Computed values

[r2SCAN] ordered In0.5Ga0.5N in I-42d, tetragonal, (001)-plane biaxial strain: +0.5%: unit-cell parameter a = 4.801 Å, cell length c = 9.320 Å, calculated density = 6.572 g/cm3, mean nearest-neighbor separation = 2.013 Å, minimum first-shell coordination distance d_min of Ga = 1.963 Å, longest Ga–X distance (X = first-shell neighbor) = 1.963 Å
[r2SCAN] Mg2PN3 in Cmc21, orthorhombic: unit-cell parameter a = 9.723 Å, lattice parameter b = 5.653 Å, cell length c = 4.707 Å, calculated density = 3.122 g/cm3, mean nearest-neighbor separation = 1.780 Å [experiment: a = 9.705 Å (powder X-ray diffraction, on the paper's own axes)]